{"compound": "amorphous InGaZnO4 (cooled at 3 K/ps)", "system": "O atom (bonded to 1 In, 1 Ga and 1 Zn; 2.39 Å from the defect) at an O vacancy holding one H (charge -1; as H on metal; the missing O was bonded to 2 Ga and 2 Zn; nearest metals Zn at 1.3 Å, Zn at 1.6 Å, Ga at 2.3 Å, In at 2.8 Å and Ga at 3.2 Å)", "method": "LAK on r2SCAN geometries", "remark": "such values missed their lab check; a learned potential made the glass; it may ionize in a larger cell; metals trap two of the electrons, and in HSE06 such forms are almost never as stable as charge +1", "C_Q(¹⁷O) [MHz]": -3.67}
{"compound": "SiO2 on 4H-SiC(0001) and (000-1) (model 4)", "system": "C atom (bonded to 3 Si at 1.76 to 1.77 Å; 3.2 Å from the defect's centre; 1.5 Å into the 4H-SiC from the interface at the Si face (0001) of 4H-SiC) at a regular C-C bond with added H (charge -1; 0.5 Å into the 4H-SiC from the interface at the Si face (0001) of 4H-SiC) in a stack", "method": "HSE06 hybrid DFT", "remark": "one small model of the interface; the named bond stays whole, and another breaks", "IAO partial charge on C in the ground state [e]": -1.26}
{"compound": "an isolated pair of neutral Cl and Pt atoms", "system": "lowest electronic state found, relative to the separate atoms", "method": "scalar-relativistic Hartree-Fock", "remark": "not checked against measurements; lacks spin-orbit coupling, which matters here", "interaction energy at a separation of 1.6 Å [eV]": 6.890, "interaction energy at a separation of 1.8 Å [eV]": 1.084, "interaction energy at a separation of 2 Å [eV]": -1.138}
{"compound": "Nb5Si3", "space_group": "I4/mcm", "system": "r2SCAN structure", "method": "r2SCAN+SOC + Boltzmann transport with a constant mean free path", "remark": "the same calculation in r2SCAN missed its lab check", "ordinary Hall coefficient R_0 at 295 K in a weak field parallel to a (negative for electron-like carriers) [×10⁻¹⁰ m³/C]": -4.60, "initial slope dρ_H/dB of the ordinary Hall resistivity at 295 K for B ∥ c (negative if electron-like) [×10⁻¹⁰ m³/C]": -6.04, "ordinary ⟨R_H⟩ (295 K, B → 0, orientation average) [×10⁻¹⁰ m³/C]": -5.08}
{"compound": "wurtzite AlN alloyed with Gd at 8.33% of the cation sites", "system": "(0001) thin film under -3% biaxial strain, one quasirandom Al44Gd4N48 supercell", "method": "r2SCAN+rVV10", "theoretical density [g/cm³]": 4.098, "effective polar optical phonon frequency in the plane normal to c [cm-1]": 668, "effective polar phonon frequency parallel to c [cm-1]": 608}
{"compound": "nickel disilicide (NiSi2)", "space_group": "No. 225", "system": "freestanding (100) thin film (t = 1.79 nm), 13 atomic layers, Si-terminated on both sides, T = 300 K, transport along [001]", "method": "r2SCAN meta-GGA", "remark": "not checked against measurements", "width-normalised ballistic conductance for a chemical potential shift of -0.2 eV [G₀/nm]": 14.2, "width-normalised ballistic conductance for a chemical potential shift of -0.1 eV [G₀/nm]": 13.7, "width-normalised ballistic conductance for a chemical potential shift of +0.1 eV [G₀/nm]": 13.7, "width-normalised ballistic conductance for a chemical potential shift of +0.2 eV [G₀/nm]": 14.3}
{"compound": "HfO2 in the tetragonal P42/nmc phase with 6.25% cerium substitution on the cation sublattice", "system": "epitaxially strained to the (001) plane of the polar phase at 0% biaxial strain, in its own lowest-energy orientation, single Hf30Ce2O64 SQS", "method": "HSE06 on r2SCAN+rVV10 geometries", "remark": "not checked against measurements", "theoretical energy gap (counting any defect levels) [eV]": 4.22}
{"compound": "gaseous Zn(O2CH)⁺", "system": "singlet, cation of: (formato)zinc", "method": "ωB97X-D3(BJ)", "zero-point energy E_ZP [eV]": 0.651, "min. harmonic vib. freq. [cm-1]": 371, "highest harmonic vibrational frequency [cm-1]": 3161}
{"compound": "LiBi", "space_group": "P4/mmm", "method": "DFT (PBEsol)", "remark": "not checked against measurements", "EPC constant λ": 0.563, "transport electron-phonon coupling constant λ_tr along a": 0.618, "transport electron-phonon coupling constant λ_tr along c": 0.633, "ω_ln (log-averaged phonon frequency) [meV]": 8.20, "experimental value": "electron–phonon coupling constant 0.66 (by McMillan's formula, inverted McMillan formula)"}
{"compound": "pair of neutral Si and Tl atoms in vacuum", "system": "stationary Tl atom bombarded by Si at the stated lab energy, classical treatment, repulsive wall only, lowest state found", "method": "scalar-relativistic r2SCAN", "remark": "not checked against measurements", "S_n at 114 eV [eV Å²]": 101, "S_n at 341 eV [eV Å²]": 188, "S_n at 1137 eV [eV Å²]": 331, "S_n at 3412 eV [eV Å²]": 499}
{"compound": "MeOH adsorbed on hydroxylated bixbyite Y2O3(111), with 3.1 bridging OH per nm²", "system": "molecular adsorbate, areal density 0.52 nm⁻²", "method": "r2SCAN+rVV10", "remark": "a bond of the surface opens", "net atoms-in-molecules (Bader) charge on the adsorbate [e]": -0.06, "E_vac(after adsorption) − E_vac(before adsorption) [eV]": -0.02}
{"compound": "the 180° domain wall on (100) in polar orthorhombic (Pca21) Hf0.75Zr0.25O2", "system": "with the tetragonal pattern kept and the polar layers in register, cations ordered with one Zr in each 12-atom cell", "method": "r2SCAN+rVV10", "remark": "not checked against measurements", "theoretical energy gap (of a single domain, on the supercell's k-mesh) [eV]": 4.70, "theoretical energy gap (with the walls, on the supercell's k-mesh) [eV]": 4.45, "valence band maximum referenced to the monodomain VBM [eV]": 0.11, "conduction band edge energy referenced to the single-domain conduction band edge [eV]": -0.13}
{"compound": "free-standing (100) slab of polar orthorhombic (Pca21) ZrO2 with 6 cation layers", "system": "polar axis c, 1×2 cell, bare, doped with 1 Sr for Zr and 1 O vacancy per 51 Å² cell, dopants in the middle layers", "method": "r2SCAN+rVV10", "remark": "not checked against measurements; the doped film is only metastable; the k-mesh can miss a band edge", "ionization energy (IE) on the side with the higher vacuum energy [eV]": 7.58, "ionization energy of the surface with the lower vacuum level [eV]": 7.08, "EA (higher-vacuum-level surface) [eV]": 4.03, "electron affinity χ at the face with the lower vacuum level [eV]": 3.52, "theoretical energy gap (counting any surface states) [eV]": 3.56}
{"compound": "SiHI2_ads → SiHI_ads + I_ads step on the Ru/Si-terminated surface of CsCl-type RuSi(110)", "method": "optB88-vdW//rev-vdW-DF2", "remark": "the same calculation in rev-vdW-DF2 missed its lab check", "transition-state energy relative to the adsorbed reactant [eV]": 0.36}
{"compound": "gas-phase ligand exchange between Zn(CH3)2 and AlH3 to form ZnH(CH3) and AlH2(CH3)", "method": "PBE0-D3(BJ)//ωB97X-D3(BJ)", "remark": "not checked against measurements", "enthalpy of reaction at 298 K [kJ mol⁻¹]": -17.4}
{"compound": "In-Ga-Zn oxide (amorphous, 1:1:4 metal atomic ratio)", "system": "O atom (bonded to 1 In and 3 Zn; 2.76 Å from the defect) at interstitial H (charge -1; as H on metal; nearest metals Zn at 1.7 Å, Zn at 1.7 Å, In at 2.8 Å, Ga at 3.0 Å and Zn at 3.4 Å)", "method": "r2SCAN meta-GGA", "remark": "not checked against measurements; a learned potential made the glass; usually not the lowest form at this charge; without the cell's charged background, about 0.2 eV higher per unit of positive charge; with the core hole its sign may differ", "O 1s XPS binding energy shift (initial-state approximation) referenced to the mean of all O sites in the defect-free film [eV]": 0.21, "initial-state chemical shift of the O 1s XPS binding energy from the same atom's defect-free value [eV]": -0.19}